Calculated properties

formula, space group, case, theory, remark, result, measured
orthorhombic YPb2, "Cmcm, No. 63", -, DFT-PBEsol, -, "near-Fermi-level density of states (DOS, window half-width ≈ 0.2 eV) 0.496 states/eV per atom", -
D03 Fe3Ga, -, -, r2SCAN-L, -, V/N 12 Å³/atom, Fe3Ga (Pm-3m): volume 12.67 Å³/atom (diffraction)
tetragonal NbZn2Al, "P4/mmm, No. 123", -, DFT-HSE06, -, lowest zone-center optical phonon frequency (negative if imaginary) 165.2 cm⁻¹, -
cubic Ag7Sn, "Fm-3m, No. 225", "biaxially strained by +1.5% in the (111) plane, cell otherwise fixed", SevenNet-0 (machine-learned potential), without LO-TO splitting, highest-frequency Γ mode without LO–TO splitting 138 cm⁻¹, -